Simulation summary

Q: What does WC give for a (010)-cut slab of Ba5ZnIn2 (with a thickness of about 7 Å, orientation given in the ordered crystal's own axes)?
A: The computed band gap is 0.00 eV.

Task: estimate the r2SCAN result for the (001) surface of LaAl3O6 (space group C2/c) (8.2 Å film).
Answer: ionization potential 6.13 eV

Q: What does HSE06 give for PdAuNiSn2 (space group No. 156)?
A: The computed band gap is 0.00 eV.

Task: estimate the r2SCAN result for Ge incorporated on the Al sublattice (4-fold site) in Ca2Al2O5 (space group No. 69) (on 1 of 8 sublattice sites).
Answer: total magnetization of the cell 1 μ_B and highest spin moment of any atom 0.184 μ_B

Task: estimate the r2SCAN result for FrAsH (space group No. 12).
Answer: hole conductivity effective mass (directional harmonic mean) 0.650 m0

Q: What does HSE06 give for Cs2GeF2Cl4 (space group I4/mmm)?
A: The cell length a is 7.180 angstrom, the cell parameter along the c axis is 10.32 angstrom, the crystal density is 3.236 g/cm^3, the ⟨dNN⟩ is 2.429 angstrom and the mean nearest-neighbour distance of Cl is 2.302 angstrom.

Task: estimate the r2SCAN result for HfTa2WC4 (space group No. 8).
Answer: θD^el 572.1 K

Q: What does PBEsol give for a neutral K vacancy in K3WS4 (space group No. 217) (32-atom supercell, elemental reference states)?
A: The E_f is 0.99 eV.

Task: estimate the r2SCAN result for Ta4Pt4SiGe3 (space group Pm).
Answer: computed band gap 0.00 eV

Task: estimate the HSE06 result for a (1 0 0) slab of BaCaCdAsBi (space group No. 36) (film thickness 4.6 Å).
Answer: ionization potential 3.17 eV

Measurements on YVO3 (Pnma) find an ordered moment of 1.6 μB (distorted perovskite, below 71 K, for V, neutron scattering).
Task: estimate the r2SCAN+D3(BJ) result for perovskite YVO3 (space group No. 62).
Answer: highest spin moment of any atom 1.617 μ_B

Task: estimate the r2SCAN result for a (11-20) slab of Hf4C2AsSe (space group No. 187) (film thickness 8.5 Å).
Answer: E_vac − EF 3.75 eV